First-principles data

compound  space group  method  shear modulus [GPa]  Young's modulus [GPa]  expt.
orthorhombic CaFeO3  -  r²SCAN+U  86  221  -
Ca2AgO2Cl  R-3m  DFT (r2SCAN)  24  64  -
Be2SiO4  I-42d  DFT (r2SCAN)  128  317  Be2SiO4 (R-3): shear modulus 98.9 GPa (isotropic average of measured elastic constants)
MgPd4  I4/m  DFT (r2SCAN)  52  140  -
W5N8  P63/mmc  DFT (r2SCAN)  128  327  -
MgAuCd  F-43m  DFT (PBEsol)  8  24  -
Zr6ON2  Pnnm  DFT (r2SCAN)  93  235  -
ordered Ga0.125Al0.875Sb  P3m1  DFT (r2SCAN)  32  81  -
La2Be31Si2  P-6  DFT (r2SCAN)  91  210  -
CoRh4Pd2  R-3m  DFT (PBEsol)  118  306  -
Sc4Se4S  I4/m  DFT (r2SCAN)  49  121  -
La2AlO3N  I4mm  DFT (r2SCAN)  99  252  -
HfSi2P4  R3m  DFT (r2SCAN)  27  65  -
SbSe2  C2/m  r²SCAN+rVV10  14  36  -
ReTeSe  F-43m  r²SCAN+rVV10  52  130  -
Ba3Ta2VO9  P-3m1  DFT (r2SCAN)  99  244  -
Li2MgO2  Ibca  DFT (r2SCAN)  55  138  -
Ti3Ni2Pt6Cu  P4/mmm  DFT (r2SCAN)  98  259  -
Y4WN4  P4/nmm  DFT (r2SCAN)  128  310  -
ReIrSi2  Fm-3m  DFT (r2SCAN)  138  358  -
TiO2  C2/m  r²SCAN+U  63  171  TiO2 (phase not stated): Young's modulus 290 GPa (ceramic); TiO2 (rutile, P42/mnm): shear modulus 112.4 GPa (298 K, isotropic average)
K2BaO2  P-3m1  r²SCAN+rVV10  21  54  -
Ba5Ge3O  P4/ncc  r²SCAN+rVV10  18  43  -
BaY2F8  C2/m  DFT (r2SCAN)  38  99  -